{"formula": "Ga₂Al₅GeSb₈", "sg": "#1", "case": "near pair", "xc": "DFT (PBEsol)", "pair association energy (negative favors association) [eV]": -0.032}
{"formula": "AgCuIn₂Se₄", "sg": "#121", "xc": "hybrid DFT (HSE06)", "computed widest DOS gap near the Fermi level E_F [eV]": 0.660, "computed HOMO-LUMO gap [eV]": 0.660, "measured": "AgCuIn2Se4 (alloy, I-42d): band gap 1.14 eV (film, optical absorption)"}
{"formula": "CaNiGe", "sg": "P4/nmm", "xc": "DFT (PBEsol)", "V/N [A^3/atom]": 18.7}
{"formula": "VGaO₃", "sg": "#194", "xc": "DFT (PBEsol)", "DOS within ~0.2 eV of E_F [states/eV per atom]": 0.927, "spin polarization P close to the Fermi level [%]": 99.98, "largest on-site spin moment [Bohr magnetons]": 1.678}
{"formula": "Ni₈Cu", "sg": "#139", "xc": "AM05", "DOS within ~0.4 eV of E_F [states/eV per atom]": 1.545, "spin polarization P close to the Fermi level [%]": -61.49, "largest on-site spin moment [Bohr magnetons]": 0.585}
{"formula": "Ga₆Al₂As₇Sb", "sg": "#25", "case": "neutral Al vacancy (V_Al), calculated in a cell of 32 atoms", "xc": "hybrid DFT (HSE06)", "computed HOMO-LUMO gap [eV]": 0.000}
{"formula": "Sn₃Ge₃N₈", "sg": "#44", "xc": "DFT (r2SCAN)", "hole effective mass (harmonic mean over directions) [m₀]": 0.776, "arithmetic mean of the Voigt and Reuss shear moduli [GPa]": 124.9, "VRH Young's modulus [GPa]": 311.8, "isotropic Poisson ratio (VRH)": 0.248, "calculated Vickers hardness (empirical relation) [GPa]": 18.86, "longitudinal sound velocity v_l (polycrystalline) [km s⁻¹]": 7.284}
{"formula": "Be₂SnSiSb₂As₂", "sg": "#1", "xc": "PBEsol0", "V/N [A^3/atom]": 22.6}
{"formula": "Zr₄CN₃", "sg": "#123", "case": "(110) facet, slab thickness = 6.9 Å", "xc": "MVS", "remark": "doubtful", "DOS within ~0.2 eV of E_F [states/eV per atom]": 0.218}
{"formula": "Sn₂ZnO₃", "sg": "#31", "case": "atomically thin sheet, 2 ML", "xc": "HSE06+D3(BJ)", "VBM depth below vacuum [eV]": 5.37}
{"formula": "Hf₄S₂Se₅Te", "sg": "#6", "case": "neutral Se vacancy (V_Se) (site 2 of 5), calculated in a cell of 48 atoms", "xc": "rVV10", "remark": "doubtful", "net spin magnetisation per cell [Bohr magnetons]": 0.455, "largest on-site spin moment [Bohr magnetons]": 0.042}
{"formula": "Rh₃Cu₇", "sg": "#12", "case": "(110) facet, slab thickness = 7.0 Å", "xc": "HISS", "computed bandgap [eV]": 0.00}
{"formula": "In₂Ga₂AsSb₃", "sg": "#156", "xc": "r2SCAN+D3(BJ)", "V/N [A^3/atom]": 30.0}
{"formula": "BeSnSb₂", "case": "(110)-oriented film, ≈11-Å-thick layer with the outermost Sb substituted by P, indices in the ordered crystal's lattice basis", "xc": "v2-sregTM", "VBM depth below vacuum [eV]": 4.86}
{"formula": "Sc₅ZrP₆", "sg": "#12", "xc": "DFT (r2SCAN)", "shortest interatomic contact [angstrom]": 2.651}
{"formula": "Mg4PdAg2", "sg": "R-3m", "case": "Cd substituting for Ag, 1 in 8", "xc": "hybrid DFT (HSE06)", "DOS within ~0.4 eV of E_F [states/eV per atom]": 0.282}
{"formula": "Mg2Ga3AlO8", "sg": "C2/m", "case": "neutral Mg vacancy, 28-atom cell", "xc": "r2SCAN+rVV10", "computed widest DOS gap near the Fermi level E_F [eV]": 2.834, "computed HOMO-LUMO gap [eV]": 0.000}
{"formula": "ZrIrGa₂", "sg": "#63", "xc": "SevenNet-l3i5 (machine-learned potential)", "bulk modulus [GPa]": 144}
{"formula": "perovskite Ti₃AlC", "case": "vanadium dopant on a Ti site, 1/24 substitution", "xc": "DFT (PBEsol)", "substitution energy [eV]": 0.71}
{"formula": "LaAu₂GaSn", "sg": "#129", "case": "(100) facet, slab thickness = 4.5 Å", "xc": "MS1", "computed bandgap [eV]": 0.00}
{"formula": "RhPoBr", "case": "neutral Br vacancy (V_Br) in a sheet, calculated in a cell of 36 atoms", "xc": "hybrid DFT (HSE06)", "computed widest DOS gap near the Fermi level E_F [eV]": 1.160, "computed HOMO-LUMO gap [eV]": 0.477, "net spin magnetisation per cell [Bohr magnetons]": 1, "largest on-site spin moment [Bohr magnetons]": 0.166}
{"formula": "YScIr", "sg": "#62", "xc": "r2SCAN+rVV10", "DOS within ~0.4 eV of E_F [states/eV per atom]": 0.811}
{"formula": "Li₄Cd₄TiAg", "sg": "#83", "xc": "DFT (PBEsol)", "DOS within ~0.4 eV of E_F [states/eV per atom]": 0.567}
{"formula": "Mn₂₇Co₂", "sg": "#8", "case": "dopants far apart", "xc": "DFT (r2SCAN)", "remark": "doubtful", "shortest Co–Co distance [angstrom]": 4.543}
{"formula": "SnGeSSe", "sg": "Pmmn", "xc": "DFT (PBEsol)", "ΔE_f [eV/atom]": -0.35}
{"formula": "MnNiSe₃S", "sg": "#8", "xc": "rev-vdW-DF2", "ΔE_f [eV/atom]": -0.41}
{"formula": "AgCu₈In₃", "sg": "#156", "case": "neutral Cu vacancy (V_Cu) (site 4 of 4), calculated in a cell of 36 atoms", "xc": "r2SCAN+D4", "DOS within ~0.4 eV of E_F [states/eV per atom]": 0.319}
{"formula": "Sc5Ga2N7", "sg": "C2/m", "case": "(100) surface, 9.8 Å film", "xc": "DFT (PBEsol)", "remark": "doubtful: this method may have relaxed the cell to another structure than the given one", "electron affinity [eV]": 3.75}
{"formula": "Ni₅GaBi", "sg": "#123", "xc": "optB86b-vdW", "DOS within ~0.4 eV of E_F [states/eV per atom]": 0.743}
{"formula": "HfSnS₂Te₂", "sg": "#156", "case": "neutral Sn antisite on the Hf site (Sn_Hf), calculated in a cell of 24 atoms", "xc": "HSE06+D3(BJ)", "DOS within ~0.4 eV of E_F [states/eV per atom]": 0.182}
{"formula": "Hf₂S₃Se", "sg": "#11", "xc": "r2SCAN+rVV10", "remark": "doubtful", "effective mass of electrons [m₀]": 0.57}
{"formula": "CoCuPt₂NiAl₅", "sg": "#38", "xc": "SevenNet-0 (machine-learned potential)", "remark": "doubtful: it relaxed to a cell whose proportions differ from the given one's by over 8%", "ΔE_f [eV/atom]": -0.70}